r²SCAN+rVV10 run on NaSc2S3(0001) slab (#164) finished: surface energy γ = 0.81 J m-2
optB86b-vdW run on anatase TiO2 (I41/amd) finished: V/N = 11.4 A^3/atom; vs measured: volume = 11.35 Å³/atom (298 K, diffraction)
r²SCAN+rVV10 run on half-Heusler LiMgSb finished: net magnetization = 0.00 Bohr magnetons per atom
r²SCAN+rVV10 run on YWB4 (Cmmm) finished: mass density = 8.28 g/cc, decomposition energy (negative if stable) = 7 meV atom⁻¹, cohesive energy = 6.97 eV atom⁻¹, D(E_F) = 0.05 per eV per atom
r²SCANh run on LiBa2Bi (#225) finished: V/N = 39.3 A^3/atom
r²SCAN run on LaPt2B (#180) finished: net magnetization = 0.00 Bohr magnetons per atom
DD-RSH-CAM with spin-orbit coupling run on Pb2ZrGeO6 (#160) finished: calculated E_g = 4.03 eV
r²SCAN run on TiGe2O6 (#58) finished: net magnetization = 0.00 Bohr magnetons per atom
DD-r²SCANH with spin-orbit coupling run on Ga3SiAs3 (R3) finished: calculated E_g = 1.54 eV
GGA-PBEsol run on Ti2MoC2O(0001) slab (#194) finished: surface energy γ = 1.66 J m-2
a fit to the RPA's screening (on r²SCAN's bands) run on KSrP (#129) finished: inverse screening radius = 1.09 Å⁻¹
HSE run on Cs2Li2HfO4 (#64) finished: ΔE_f = -2.27 eV atom⁻¹
HSE run on NaCuO (I4/mmm), temperature: 300 finished: HSE06 lattice thermal conductivity κ_lat in the c direction at room temperature from the phonon Boltzmann equation = 4.45 W/mK
an independent-particle absorption spectrum (r²SCAN+rVV10, shifted to HSE06's gap) run on Zn5O8H8Br6 (#2) finished: calculated offset of the absorption edge above E_g = 0.09 eV, birefringence at 589 nm = 2.245, refractive index at 589 nm = 2.70
r²SCAN run on ScWC2 (#166) finished: ω_log (r2SCAN) = 13.1 meV, λ_L (clean limit, r2SCAN) = 60 nm, ξ_0 (clean limit, r2SCAN) = 14 nm, Fermi-surface variation of the superconducting energy gap Δ calculated with r2SCAN = 40 %, r2SCAN product λ⟨ω²⟩ of EPC constant and mean square phonon frequency = 1680 meV², clean-limit depairing current density = 199 MA/cm²
r²SCAN run on Nb5MoGa2 (#115) finished: mass density = 8.64 g/cc, decomposition energy (negative if stable) = 88 meV atom⁻¹, cohesive energy = 5.64 eV atom⁻¹, D(E_F) = 1.30 per eV per atom